* BaSrZn2O4 (space group Amm2): SevenNet-0 (machine-learned potential) atomic volume 15.3 Å³ per atom
* Bi2Sb2STe5 (space group P2/m): r2SCAN+D3(BJ) formation energy -0.22 eV/atom
* barium titanium rhodium phosphide BaTiRhP2 (space group I-4m2, tetragonal), (100) face, 7.9 Å thick film: HSE06 electronic DOS in a window of about ±0.2 eV centered on the Fermi energy 0.239 states/eV per atom
* magnesium cadmium mercury telluride MgCd2Hg2Te5 (space group Cm, monoclinic), Ga_Hg (site 1 of 2), 1 in every 6 substituted: PET-MAD-S 1.6 (machine-learned potential) energy of substitution -0.33 eV
* Ba2NdCu2NbO8 (space group P4/mmm), K substituting for Ba, 1 in 4: SOGGA (remark: doubtful: it includes the strain energy of another functional's geometry) energy of substitution 3.14 eV
* barium copper silicide Ba3Cu3Si2 (space group R-3m, rhombohedral), neutral H_i, supercell of 32 atoms: r²SCAN largest displacement magnitude among host-lattice atoms 0.539 Å
* intermetallic Fe2Ir(100) surface (space group C2/m, monoclinic), 12.5 Å thick film: BEEF-vdW vacuum work function 4.71 eV
* uranium cobalt germanide U2Co3Ge (space group P63/mmc, hexagonal): r²SCAN (remark: doubtful) atomic volume 14.5 Å³ per atom
* trigonal Cl6InNa3, Te_Cl, 1 in every 24 substituted: vdW-DF2 net spin magnetization integrated over the cell 1 μB, maximum atom-resolved spin moment 0.437 μB
* Al3As2InN2 (space group P3m1, trigonal): PET-OMat-S (machine-learned potential) (remark: without LO-TO splitting) highest optical phonon frequency at Γ 657 cm⁻¹
* cesium copper arsenide Cs5CuAs2 (space group R-3m, rhombohedral), K_Cs (14-fold site), 1 in every 20 substituted: DD-RSH-CAM calculated largest energy gap near the Fermi level 1.544 eV, calculated energy gap between occupied and unoccupied states 1.544 eV
* potassium manganese oxide KMnO4 (space group Pnma, orthorhombic), (001) face, 11.1 Å thick film: vdW-DF3-opt1 electron affinity 5.58 eV
* rubidium rhodium fluoride Rb2RhF6 (space group P-3m1, trigonal), (11-20) face, 8.8 Å thick film: HSE06 net magnetization 0.11 μB/atom
* Ti2Pd2InGa (space group P-6m2), neutral Ga-on-In antisite, 36-atom cell: r²SCAN mean outward NN displacement Δr around the defect -0.070 Å, largest displacement magnitude among host-lattice atoms 0.084 Å
* Al3As5B2 (space group R3m, rhombohedral), neutral Va_B (site 1 of 2), 70-atom simulation cell, with respect to the elemental phases: HSE06 (remark: doubtful: it includes the strain energy of another functional's geometry) formation energy 1.61 eV
* potassium cadmium fluoride KCd2F5 (space group Immm, orthorhombic), neutral Va_F (3-fold site), supercell of 32 atoms: r²SCAN mean outward NN displacement Δr around the defect 0.065 Å, largest displacement magnitude among host-lattice atoms 0.237 Å
* MgCd3Te4 (space group Pmm2), Hg substituting for Cd (site 1 of 2), 1 in 12: r²SCAN cell length a 4.625 Å, cell parameter along the b axis 9.238 Å, unit cell dimension c 6.532 Å, mean distance between the dopant and its 4 nearest neighbours 2.848 Å, ΔV/V (per-atom volumes) 0.056 %
* Al2AsInP2(10-10) surface (space group P63mc, hexagonal), 10.4 Å thick film: PBEsol+D3 electron affinity 3.98 eV
* intermetallic NbW2Mo3 (space group Cmmm, orthorhombic), neutral Va_W, supercell of 36 atoms: r2SCAN+rVV10 electronic DOS in a window of about ±0.4 eV centered on the Fermi energy 0.548 states/eV per atom
* Mo4Cr3 (space group I4/mmm), (100) surface, 6.0 Å film: r2SCAN+rVV10 surface energy γ 3.70 J/m2
* S7Ta2TeW2 (space group P3m1, trigonal): rVV10 electronic DOS in a window of about ±0.4 eV centered on the Fermi energy 0.376 states/eV per atom
* HfTiIr4Zn2 (space group I-4m2): PBEsol atomic volume 14.6 Å³ per atom
* orthorhombic MgSiN2 (space group Pna21), Sb substituting for Mg, 12.5% Sb: optB86b-vdW calculated largest energy gap near the Fermi level 0.975 eV, calculated energy gap between occupied and unoccupied states 0.170 eV [expt.: undoped MgSiN2 (wurtzite-type superstructure, orthorhombic, Pna21): band gap 5.6 eV (powder, X-ray absorption and emission spectroscopy)]
* silver aluminum telluride AgAlTe2 (space group I-42d, tetragonal), Ni_Ag, 1 in every 8 substituted: r²SCAN energy of substitution 0.76 eV
* In2Ga3PSb4 (space group Cm): vdW-DF-cx calculated energy gap between occupied and unoccupied states 0.000 eV
* CuSeSrTe2Y (space group Cmcm, orthorhombic), Ni_Cu, 1 in every 6 substituted: RS-DDH (remark: doubtful: the step to a band edge, which was taken from another method's bands, may not hold here) calculated largest energy gap near the Fermi level 1.649 eV, calculated energy gap between occupied and unoccupied states 1.649 eV
* BaLaZn4 (space group P6/mmm), Ca substituting for Ba, 25% Ca: WC electronic DOS in a window of about ±0.4 eV centered on the Fermi energy 0.720 states/eV per atom
* Hf3Se6SnTe2, Br_Te (next to 3 Hf) in a sheet, 1 in every 6 substituted: GAM (remark: doubtful) vacuum work function 5.08 eV
* Hf5In (space group P4/mmm), (110) surface, 8.8 Å film: r²SCAN surface energy γ 1.70 J/m2
* Ta6Co7 (space group R-3m), (10-11) surface, 12.3 Å film: PBEsol vacuum work function 4.34 eV
* LaPdGe2Si (space group I4mm): r²SCAN cell length a 4.480 Å, unit cell dimension c 9.752 Å, density ρ 7.105 g/cm^3, average nearest-neighbour interatomic distance 2.609 Å, shortest interatomic contact 2.383 Å
* BiSb3Te6 (space group Pm, monoclinic): GLLB-SC CBM effective mass 0.12 mₑ